Simulation summary

| crystal | symmetry | system | functional | remark | result | lab value |
|---|---|---|---|---|---|---|
| ZnSnO3 | C2/m | - | r2SCAN | - | mean high-frequency relative permittivity 3.977; n∞ (orientational average) 1.994 | - |
| monoclinic ZrIn2F6 | C2/m | -2% uniaxial deformation along [100] | r2SCAN | without LO-TO splitting | highest-frequency Γ mode without LO–TO splitting 582 1/cm | - |
| ramsdellite TiO2 | - | +1.2% equibiaxial strain in (100) | r2SCAN | - | εs 67 | unstrained TiO2 (rutile, P42/mnm): static permittivity = 173 (single crystal, along the principal crystal axis) |
| triclinic SiGeN2O | P1 | - | r2SCAN | - | lowest Γ-point phonon frequency excluding acoustic modes (imaginary reported as negative) 151.3 1/cm | - |
| tetragonal CoYSi | P4/nmm | - | OFR2 | - | mean density of states in a window of roughly ±0.2 eV centred on EF 0.703 states/eV per atom; DOS spin polarization near EF 21.53 %; largest atomic spin magnetic moment 0.115 Bohr magnetons | - |
| tetragonal ordered Mg0.5Zn0.5La2 | P4/mmm | - | PBEsol | - | ρ0λ along c 19.83 10⁻¹⁶ Ω m² | - |
| cubic AgCuYCa | F-43m | at the lattice parameters of CaYAuAg | PBEsol | - | electron-phonon coupling parameter 0.469; average distance an electron travels between collisions at 300 K 5.592 nm | - |
| monoclinic Ga2AlInTeSe3 | Cm | +1.6% equibiaxial strain in (100) | r2SCAN+D3(BJ) | - | lowest Γ-point phonon frequency excluding acoustic modes (imaginary reported as negative) 48.81 1/cm | - |
| tetragonal PbZnP2 | I-42d | +2% equibiaxial strain in (001) | LDA | - | volume 23 A^3/atom | - |
| tetragonal LiNaKAsS4 | I-4 | - | PET-MAD-S 1.6 (machine-learned potential) | - | compression modulus 28 GPa | - |
| orthorhombic Al2SrTe2Se2 | Pnc2 | - | MACE-MPA-0+D3(BJ) (machine-learned potential) | - | heat of formation -1.0 eV/atom | - |
| ZrNi2Zn3 | P6/mmm | - | PET-OMat-S (machine-learned potential) | - | second-order elastic constant C44 63.38 GPa; Poisson's ratio (Hill) 0.290; vL (polycrystal) 5.306 km/s; polycrystalline transverse sound velocity 2.886 km/s; ΘD (elastic) 394.2 K | - |
| cubic MgInF3 | Pm-3m | - | HSE06 | - | theoretical density 4.739 g/cc; mean distance to the closest neighbouring atom 2.218 angstrom; lattice parameter a 4.096 angstrom; mean Mg-site bond distance (CN = 6) 2.048 angstrom | - |
| LaYAgCu | P4mm | - | PBEsol | - | ⟨ρλ⟩ (orientational average) 11.98 10⁻¹⁶ Ω m²; resistivity–mean free path product in the basal plane 10.27 10⁻¹⁶ Ω m²; ρ0λ along c 17.97 10⁻¹⁶ Ω m²; Poisson's ratio (Hill) 0.351; vL (polycrystal) 3.648 km/s; polycrystalline transverse sound velocity 1.746 km/s | - |
| rhombohedral CrBiO3 | R3c | - | HSE06 | - | theoretical direct gap Eg,dir 3.789 eV; largest atomic spin magnetic moment 2.823 Bohr magnetons | CrBiO3 (C2/c): ordered moment = 2.55 μB (for Cr, by neutron diffraction) |
| monoclinic ordered GeS1.5Se0.5 | Pm | -2% equibiaxial strain in (100) | B1WC | - | theoretical direct gap Eg,dir 1.001 eV | - |